First-principles data

PoTe3Se8 (P2/m); vdW-DF2; energy of formation 0.02 eV/atom
Nb3ReS8 (R3m); vdW-DF3-opt2; theoretical band gap 0.23 eV
CeAu2Cd (Fm-3m); GGA-PBEsol; density of states within about 0.2 eV of the Fermi level 2.002 states/eV per atom; mean Fermi velocity 2.058 10⁵ m/s; spin polarisation near the Fermi level 42.38 %
SrPbF6 (R-3); SevenNet-l3i5 (machine-learned potential); volume 20.1 Å³/atom; vs observed: SrPbF6 (P42/mmc): volume 15.20 Å³/atom (diffraction)
LiFeZrSnO6 (R3); GGA-PBEsol (remark: not the ground state); bulk modulus 138 GPa
LiTlC (F-43m); WC (remark: without LO-TO splitting); top optical phonon 338 cm-1
Ca2Zn3La (P4/mmm); WC (remark: doubtful: it includes the strain energy of another functional's geometry); energy of formation -0.24 eV/atom
LiTaRuGe (F-43m); SCAN; hole mass (harmonic mean over directions) 0.563 m_e